DFT results

* Cu2RuNb (P4/mmm): PET-MAD-S 1.6 (machine-learned potential) (remark: without LO-TO splitting) highest zone-center phonon frequency 236 cm⁻¹
* Hf2SiO (P63/mmc), (0001)-plane biaxial strain: +1.5%: HSE (remark: without LO-TO splitting) highest zone-center phonon frequency 450 cm⁻¹
* AlMo2NbC2 (P63/mmc): SevenNet-0 (machine-learned potential) (remark: without LO-TO splitting) highest zone-center phonon frequency 596 cm⁻¹
* Ge6S5Se (P-3m1): GGA-PBEsol (remark: without LO-TO splitting) highest zone-center phonon frequency 255 cm⁻¹
* NiBaGe (P4/nmm): MACE-MPA-0 (machine-learned potential) (remark: without LO-TO splitting) highest zone-center phonon frequency 199 cm⁻¹
* A15 AuTa3, (001)-plane biaxial strain: +1%: GGA-PBEsol (remark: without LO-TO splitting) highest zone-center phonon frequency 210 cm⁻¹
* ZnCuTiMg (F-43m), at p = 5 GPa: r²SCAN (remark: without LO-TO splitting) highest zone-center phonon frequency 314 cm⁻¹
* ordered Ta0.5Nb0.5W (Fm-3m): optB88-vdW (remark: without LO-TO splitting) highest zone-center phonon frequency 227 cm⁻¹
* Al5N2AsSb2 (Cm): GGA-PBEsol (remark: without LO-TO splitting) highest zone-center phonon frequency 653 cm⁻¹
* AgCuCdSiS4 (I-4): HSE (remark: without LO-TO splitting) highest zone-center phonon frequency 511 cm⁻¹
* KMgCuS2 (P2/c): r²SCAN (remark: without LO-TO splitting) highest zone-center phonon frequency 415 cm⁻¹
* AgCuSc2Se4 (Cm): r²SCAN (remark: without LO-TO splitting) highest zone-center phonon frequency 276 cm⁻¹
* IrLiTe2 (R-3m): HSE (remark: without LO-TO splitting) highest zone-center phonon frequency 188 cm⁻¹
* Nb2Ta2CN (P3m1), (11-20)-plane biaxial strain: -2%: PET-OMat-S (machine-learned potential) (remark: without LO-TO splitting) highest zone-center phonon frequency 659 cm⁻¹
* ordered Mg0.2Cd0.8Te (I-4m2), (001)-plane biaxial strain: -3%: GGA-PBEsol (remark: without LO-TO splitting) highest zone-center phonon frequency 282 cm⁻¹
* Co2YCaGe2 (P-3m1): GGA-PBEsol (remark: without LO-TO splitting) highest zone-center phonon frequency 258 cm⁻¹
* SiSSe (Ima2): PET-OMAD-S+D3(BJ) (machine-learned potential) (remark: doubtful: it relaxed to a cell whose proportions differ from the given one's by over 8%; without LO-TO splitting) highest zone-center phonon frequency 574 cm⁻¹
* NO2 (Im-3), at p = 1 GPa: PET-MAD-S 1.6+D3(BJ) (machine-learned potential) (remark: without LO-TO splitting) highest zone-center phonon frequency 1789 cm⁻¹ [lab value: NO2 (Im-3) at ambient pressure: highest zone-centre phonon 1724 cm⁻¹ (Raman)]
* ordered Ga0.5Al0.5N (Pmn21): r²SCAN (remark: without LO-TO splitting) highest zone-center phonon frequency 734 cm⁻¹
* GaHgRbF6 (P312): HSE (remark: without LO-TO splitting) highest zone-center phonon frequency 510 cm⁻¹
* β1-Cu3Al (Fm-3m), -1.5% uniaxial strain along [111]: r²SCAN (remark: without LO-TO splitting) highest zone-center phonon frequency 321 cm⁻¹
* La2AlInO6 (R-3): HSE (remark: without LO-TO splitting) highest zone-center phonon frequency 709 cm⁻¹
* Hg2CuBS4 (I-4), +1.5% uniaxial deformation along [100], cell otherwise fixed: PET-OMat-S (machine-learned potential) (remark: without LO-TO splitting) highest zone-center phonon frequency 573 cm⁻¹
* AlCu2Ti (Fm-3m), +1.5% uniaxial strain parallel to [110]: GGA-PBEsol (remark: without LO-TO splitting) highest zone-center phonon frequency 300 cm⁻¹